[DFT (r2SCAN)] CaMg2S3 in Immm: lattice constant a = 3.774 Å, unit-cell parameter b = 5.444 Å, c = 11.37 Å, crystal density = 2.629 g/cm3, avg. NN distance rNN = 2.611 Å
[r2SCAN+SOC] Heusler NbCo2Al in No. 225: density of states within about 0.2 eV of the Fermi energy = 0.211 states/eV per atom, maximum local spin moment = 1.181 μB, largest orbital moment magnitude on any atom = 0.032 μB [expt.: ordered moment 0.67 μB (for Co)]
[rev-vdW-DF2] rhombohedral Li2TiCl6 in No. 148, cell parameters taken from Li2HfCl6: lowest ω_opt(Γ) (< 0 if imaginary) = 83.24 1/cm
[DFT-LDA] rhombohedral ordered AlP0.5Sb0.5 in No. 160, biaxial ε∥ = +2.4%, (0001) plane: V/N = 24.8 Å3/atom
[vdW-DF2] SrCa3S4 in P4/mmm: lowest ω_opt(Γ) (< 0 if imaginary) = 74.04 1/cm
[DFT (PBEsol)] tetragonal HfSn2SiO8 in No. 119: n_avg (long-wavelength limit, mean over directions) = 2.121
[DFT (r2SCAN)] cubic TaCu2In in No. 225, +3% (110) biaxial strain, out-of-plane dimension fixed: lowest ω_opt(Γ) (< 0 if imaginary) = 110.3 1/cm
[DFT-LDA] tetragonal TaAsO5 in No. 129: theoretical direct band gap = 4.052 eV
[DFT (PBEsol)] orthorhombic Cu3Ge, +3% (010) biaxial strain, out-of-plane dimension fixed: lowest ω_opt(Γ) (< 0 if imaginary) = 88.66 1/cm
[DFT (r2SCAN)] RbLaF4 in P4/mmm: lowest ω_opt(Γ) (< 0 if imaginary) = 88.23 1/cm, lattice thermal conductivity at room temperature, averaged over x, y and z = 4.129 W/m·K, phonon thermal conductivity perpendicular to the c-axis at room temperature = 4.863 W/m·K, κL along the c axis at room temperature = 2.663 W/m·K, Tr(κL)/3 at room temperature with zero isotopic mass variance = 4.135 W/m·K
[TASK] trigonal NbSn2S2Se4 in No. 156: density of states within about 0.2 eV of the Fermi energy = 0.253 states/eV per atom
[HSE03] WZ AlAs, under 2 GPa pressure: theoretical energy band gap = 2.23 eV [expt.: AlAs (zinc blende, F-43m) at ambient pressure: band gap 2.2 eV (300 K)]